Calculated properties

Within PBE, cubic Sr2NbInO6 (space group Fm-3m, #225) (at 3 GPa) is found to have a volume per atom of 13.8 A^3/atom. Experiment gives Sr2NbInO6 (P21/c) at ambient pressure a volume of 13.35 Å³/atom (diffraction). Within PBE, orthorhombic NbV2WSi8 (space group Pmmm, #47) (at 2 GPa) is found to have a volume per atom of 13.4 A^3/atom. Within LDA, trigonal InGaBi2 (space group P3m1, #156) is found to have a volume per atom of 33.5 A^3/atom. Within optB88-vdW, monoclinic NbWMoS6 (space group Cm, #8) ((100)-plane biaxial strain: +2%) is found to have a volume per atom of 19.1 A^3/atom. rhombohedral CuIn (space group R-3m, #166) (at 20 GPa) was studied in PET-MAD-S 1.6 (machine-learned potential), where its volume per atom equals 14.9 A^3/atom. Within PET-OMat-S (machine-learned potential), orthorhombic SnGe3Si2N8 (space group Imm2, #44) is found to have a volume per atom of 10.2 A^3/atom. hexagonal NbCrSe2 (space group P-6m2, #187) ((10-10)-plane biaxial strain: +1%) was studied in MACE-MPA-0 (machine-learned potential) (remark: not the ground state), where its volume per atom equals 22.7 A^3/atom. Within AM05, rhombohedral Ga3Al2P3As2 (space group R3m, #160) is found to have a volume per atom of 21.6 A^3/atom. rhombohedral SrSnHfZrO6 (space group R3m, #160) was studied in CHGNet 0.3.0 (machine-learned potential), where its volume per atom equals 14.8 A^3/atom. spinel Co2SiO4 was studied in PET-OMat-S (machine-learned potential), where its volume per atom equals 9.8 A^3/atom. Experiment gives Co2SiO4 (Pnma) a volume of 10.56 Å³/atom (diffraction). tetragonal Pb2HfNbO6 (space group P4/mmm, #123) ((100)-plane biaxial strain: +1.5%) was studied in CHGNet 0.3.0 (machine-learned potential), where its volume per atom equals 14.4 A^3/atom. rhombohedral NiAl (space group R-3m, #166) (initial structure: CuPt type) was studied in PBEsol, where its volume per atom equals 12.2 A^3/atom. In the lab, NiAl (Pm-3m) shows a volume of 11.96 Å³/atom (diffraction). tetragonal InSb (space group P4/mmm, #123) (at 1 GPa) was studied in PBEsol, where its volume per atom equals 27.5 A^3/atom. In the lab, InSb (F-43m) at ambient pressure shows a volume of 33.85 Å³/atom (diffraction). Within PBE, orthorhombic TaNbP2 (space group Imm2, #44) ((010)-plane biaxial strain: +1.2%) is found to have a volume per atom of 16.2 A^3/atom. trigonal InAlAsSb (space group P3m1, #156) ([11-20] axis strained uniaxially by -3%) was studied in LDA, where its volume per atom equals 27.5 A^3/atom. Within MACE-MPA-0 (machine-learned potential), rhombohedral K3CO3F (space group R-3c, #167) ((10-10)-plane biaxial strain: -2%) is found to have a volume per atom of 16.8 A^3/atom. In the lab, unstrained K3CO3F (R-3c) shows a volume of 16.27 Å³/atom (diffraction). CaCu5-type NdPt5 ([0001] axis strained uniaxially by +1%) was studied in PBE, where its volume per atom equals 18.8 A^3/atom. In experiments on unstrained NdPt5 (P6/mmm), the volume is 18.12 Å³/atom (diffraction). Ag5In3Sb4 (space group Pmm2) (+1.6% biaxial strain in the (001) plane) was studied in PBEsol, where its volume per atom equals 22.9 A^3/atom. Within PET-OMat-S (machine-learned potential), trigonal HgZnBiI (space group P3m1, #156) is found to have a volume per atom of 37.6 A^3/atom. monoclinic Zr5CN4 (space group C2/m, #12) was studied in r²SCAN, where its volume per atom equals 12.3 A^3/atom. Fe3Co3Pb2C2 (space group Pmmm) (+1% biaxial strain in the (100) plane) was studied in SevenNet-0 (machine-learned potential), where its volume per atom equals 12.2 A^3/atom. Within PET-OMat-S (machine-learned potential), rhombohedral RuFe3Sn4 (space group R3, #146) is found to have a volume per atom of 17.2 A^3/atom. Within PBEsol, TiO2 (space group P3121) is found to have a volume per atom of 19.7 A^3/atom. Measurements on TiO2 (P42/mnm) find a volume of 10.40 Å³/atom (diffraction). Within PET-OMAD-S (machine-learned potential), orthorhombic Al2NbC3 (space group Immm, #71) is found to have a volume per atom of 10.1 A^3/atom.